Simulation summary

DFT-PBE run on PdNpTe (P63/mmc) finished: ΔH_f = -0.47 eV/atom
r2SCAN+U run on CuFe2O4 (R3m) finished: ΔH_f = -1.39 eV/atom; vs measured: CuFe2O4 (phase not stated): formation enthalpy -231.35 kcal/mol (298 K)
DFT-HSE06 run on CsFe2F6 (Imma) finished: ΔH_f = -2.77 eV/atom
DFT-PBE run on BaPt (Pm-3m) finished: ΔH_f = -0.68 eV/atom
DFT-r2SCAN run on ordered Hf0.5Zr0.5N (R-3m) finished: ΔH_f = -1.94 eV/atom
r2SCAN+rVV10 run on MgBePH (P3m1) finished: ΔH_f = -0.40 eV/atom
DFT-r2SCAN run on GdNiIr4 (P-6m2) finished: ΔH_f = -0.39 eV/atom
r2SCAN+rVV10 run on ordered RbMg0.5Hg0.5Br3 (C2/m) finished: ΔH_f = -1.48 eV/atom
DFT-r2SCAN run on ScBC (P63/mmc) finished: ΔH_f = -0.66 eV/atom
rev-vdW-DF2 run on LiErS2 (R-3m) finished: ΔH_f = -1.97 eV/atom
r2SCANh run on Ba4As2O (Aem2) finished: ΔH_f = -1.80 eV/atom
r2SCANh run on Mg2ZrTiO6 (R3) finished: ΔH_f = -3.33 eV/atom
DFT-r2SCAN run on cubic KAlO2 finished: ΔH_f = -2.75 eV/atom; vs measured: KAlO2 (Pbca): formation enthalpy -1141 kJ/mol (298 K)
DFT-PBE run on L12 VIr3 finished: ΔH_f = -0.49 eV/atom
DFT-r2SCAN run on AgTaS2 (P63mc) finished: ΔH_f = -0.86 eV/atom
r2SCAN+rVV10 run on CrVO3 (R3c) finished: ΔH_f = -2.58 eV/atom
DFT-r2SCAN run on LiFeF3 (Cmc21) finished: ΔH_f = -2.67 eV/atom
r2SCAN+U+rVV10 run on MnNbI4 (P-3m1) finished: ΔH_f = -0.63 eV/atom
DFT-r2SCAN run on CoZnAl2 (P42nm) finished: ΔH_f = -0.19 eV/atom
DFT-PBE run on Ba2XeO6 (Fm-3m) finished: ΔH_f = -1.03 eV/atom
DFT-PBE run on LiTlO2 (I41/amd) finished: ΔH_f = -1.08 eV/atom
DFT-PBE run on K2Mn2O3 (P42/nnm) finished: ΔH_f = -1.29 eV/atom
DFT-PBE run on CaCu2Si2 (I4/mmm) finished: ΔH_f = -0.41 eV/atom
r2SCAN+rVV10 run on Li2NiMn3O8 (R-3m) finished: ΔH_f = -2.08 eV/atom
r2SCAN+rVV10 run on GaO (P63/mmc) finished: ΔH_f = -1.63 eV/atom
r2SCAN+rVV10 run on CuFeCl6 (P2/c) finished: ΔH_f = -0.87 eV/atom
DFT-r2SCAN run on Mn2N (P42/mnm) finished: ΔH_f = -0.49 eV/atom
DFT-PBE run on CeScS2 (Fd-3m) finished: ΔH_f = -1.96 eV/atom
r2SCAN+U run on Co2Mn3O8 (R3m) finished: ΔH_f = -1.66 eV/atom
DFT-r2SCAN run on Mn3RhPt4 (Cmmm) finished: ΔH_f = -0.58 eV/atom
DFT-r2SCAN run on Sr2PCl (I41/amd) finished: ΔH_f = -1.96 eV/atom
DFT-r2SCAN run on titanite-type CaAlSiO4F finished: ΔH_f = -3.44 eV/atom; vs measured: formation enthalpy -2733 kJ/mol (298.15 K, thermodynamic retrieval using the calorimetric entropy)